crystal & symmetry & system & theory & remark & result & experiment \\
\hline
MgTl2SeSTe2 & P1 & - & LDA & - & mean electron mass 0.07 electron masses & - \\
Ag$_4$Cd & No. 71 & - & r2SCAN & - & energy of formation -0.03 eV per atom & - \\
Al$_2$As$_4$In$_4$NSb & No. 6 & - & r²SCAN+SOC & - & volume 25.0 Å³ per atom & - \\
Al$_4$GaInPd$_4$ & No. 12 & - & PBEsol & - & density of states within about 0.4 eV of the Fermi level 0.258 states/eV per atom; shear modulus (Hill average) 58.53 GPa; Young's modulus (Hill average) 153.3 GPa; highest zone-centre vibration of the computed cell 333.6 cm⁻¹; energy of mixing from Pd2GaAl2 and Pd2InAl2 in the P-3m1 structure 3.796 meV/atom; Poisson's ratio (Hill average) 0.309 & - \\
FKRb$_2$Te & No. 123 & - & PBEsol & without LO-TO splitting & top optical phonon 200 cm⁻¹ & - \\
lutetium arsenate & No. 88 & - & PBEsol & - & volume 11.1 Å³ per atom & LuAsO4 (I41/amd): volume 12.53 Å³/atom (diffraction) \\
SrCuSi & P-6m2 & - & WC & - & volume 22.1 Å³ per atom & - \\
As2Se3 & C2/m & +3% uniaxial strain along [100] & HSE06+D3(BJ) & - & theoretical band gap 1.09 eV & unstrained As2Se3 (amorphous): optical gap 1.76 eV (298 K, Tauc gap) \\